monoclinic Cr2FeS2Se2 (C2/m); MACE-MPA-0 (machine-learned potential) (remark: without LO-TO splitting); highest-frequency Γ mode without LO–TO splitting: 266 cm-1
monoclinic nickel(II) tungstate (P2/c), -1% equibiaxial strain in (100); DFT (PBEsol); largest single-site spin moment (m_max): 1.502 μB; strain energy: 2.015 meV per atom; ⟨σ_∥⟩ (tension positive): -2.867 GPa; vs experiment: NiWO4 (P2/c): ordered moment = 2.25 μB (for Ni, by neutron diffraction, on a single crystal)